At the DFT (r2SCAN) level, Si [Ia-3] (at 1.5 GPa) shows a cell parameter a of 6.609 angstrom, a density ρ of 2.585 g/cm³, a mean nearest-neighbour distance of 2.313 angstrom, a minimum distance from Si to its nearest neighbors of 2.313 angstrom, a largest Si–ligand distance in the first coordination shell of 2.379 angstrom and a relative volume change of -1.548 %. Measurements on Si (Si (III), bcc, Ia-3) find a = 6.62 Å (metastable at atmospheric pressure, recovered after decompression). Measurements on Si (Si-III (gamma), cubic, Ia-3) find a density of 2.559 g/cm³ (metastable, after pressure release).
According to DFT (r2SCAN), Nb6C2ON3 [Cm] (-1.2% biaxial strain in the (001) plane) has a cell parameter a of 10.43 angstrom, a lattice constant b of 5.787 angstrom, a c-axis length of 5.228 angstrom, a density ρ of 7.673 g/cm³, a mean nearest-neighbour distance of 2.082 angstrom and a minimum distance from C to its nearest neighbors of 2.072 angstrom.
At the DFT (r2SCAN) level, triclinic BiBr2I4Na2Tl [P1] shows a cell parameter a of 7.812 angstrom, a lattice constant b of 7.898 angstrom, a c-axis length of 8.561 angstrom, a density ρ of 4.724 g/cm³ and a mean nearest-neighbour distance of 3.026 angstrom.
At the r²SCAN+D3(BJ) level, rhombohedral NSYZn [R-3m] shows a cell parameter a of 3.680 angstrom, a c-axis length of 35.62 angstrom, a density ρ of 4.779 g/cm³ and a mean nearest-neighbour distance of 2.333 angstrom.
At the DFT (r2SCAN) level, rhombohedral As2BaCu4 [R-3m] shows a cell parameter a of 4.186 angstrom, a c-axis length of 24.73 angstrom, a density ρ of 7.186 g/cm³ and a mean nearest-neighbour distance of 2.565 angstrom. As measured, it has a = 4.234, c = 24.475 Å (diffraction).
At the hybrid DFT (HSE06) level, K2YBiS4 [P2/m] (+2.25% uniaxial strain along [100]) shows a cell parameter a of 7.258 angstrom, a lattice constant b of 4.055 angstrom, a c-axis length of 7.667 angstrom, a density ρ of 3.896 g/cm³, a mean nearest-neighbour distance of 2.894 angstrom and a minimum distance from Y to its nearest neighbors of 2.774 angstrom.
According to DFT (r2SCAN), RbKMgH4 [I4mm] (at 10 GPa) has a cell parameter a of 3.754 angstrom, a c-axis length of 12.68 angstrom, a density ρ of 2.841 g/cm³, a mean nearest-neighbour distance of 2.072 angstrom, a minimum distance from Rb to its nearest neighbors of 2.520 angstrom and a largest Rb–ligand distance in the first coordination shell of 2.718 angstrom.
At the DFT (PBEsol) level, tetragonal ordered Sn0.5Ge0.5Se0.5Te0.5 [P4mm] shows a cell parameter a of 4.193 angstrom, a c-axis length of 6.165 angstrom, a density ρ of 6.096 g/cm³, a mean nearest-neighbour distance of 2.771 angstrom, a minimum distance from Ge to its nearest neighbors of 2.562 angstrom and a largest Ge–ligand distance in the first coordination shell of 2.562 angstrom.